DFT (r2SCAN) run on TiMo2Co2Si3 (Cmcm) (remark: doubtful: the cell and its end members may not have kept one structure) finished: energy of mixing from Ti3Co2Si3 and Mo3Co2Si3 in the Cmcm structure = -65.83 meV/atom
DFT (LDA) run on PdTaNbS6 (Cm), neutral sulfur self-interstitial (S(i)), 27-atom cell, from the pure elements (remark: doubtful: it includes the strain energy of another functional's geometry) finished: defect formation energy = 0.84 eV
r²SCAN+rVV10 run on Zr2CS MAX phase(11-20) surface, 6.8 Å film finished: work function = 3.34 eV
PET-MAD-S 1.6 (machine-learned potential) run on Cd3Se2Te(10-10) surface (P63mc), 3.8 Å film finished: surface energy = 0.25 J/m2
DFT (r2SCAN) run on cuprite Cu2O(111) surface, 4.9 Å film finished: computed smallest direct gap = 0.990 eV; vs expt.: bulk Cu2O (cuprite, cubic Pn-3m): optical gap 2.0 eV (single crystal, 300 K, Cu K-edge RIXS)
DFT (PBE) run on ZnS2 (Pa-3), (001) surface, 9.0 Å film finished: mean distance to the nearest neighbour = 2.209 Å, distance between the film's outermost nuclei = 7.408 Å, shortest distance between two atoms = 2.080 Å
PBE+D3(BJ) run on WMoSe4 (C2/m), sheet, 1 layer finished: mean distance to the nearest neighbour = 2.532 Å, height between the outermost atoms = 3.361 Å, lattice constant a = 3.283 Å, lattice constant b = 5.686 Å
PET-OMAD-S (machine-learned potential) run on MoO3 (P4/nmm) finished: volume = 14.1 Å³/atom; vs expt.: MoO3 (Pnma): volume 12.68 Å³/atom (diffraction)
MACE-MPA-0 (machine-learned potential) run on Ti4O5 (I4/m) finished: volume = 10.3 Å³/atom
DFT (PBEsol) run on Ge3Si3N8 (Pm), indium incorporated on the silicon sublattice (In(Si)) (site 2 of 3), 1 in 6 finished: lattice constant a = 7.986 Å, lattice constant b = 3.041 Å, lattice constant c = 7.920 Å, mean distance from the doped site to its 4 nearest neighbours = 2.026 Å, change in volume per atom = 4.985 %
DFT (PBE) run on ZrNiSi2(100) surface (Pmn21), 5.8 Å film finished: density of states within about 0.2 eV of the Fermi level = 0.636 states/eV per atom
DFT (r2SCAN) run on AgCoO2(11-20) surface (R-3m), 8.5 Å film finished: electron affinity = 4.27 eV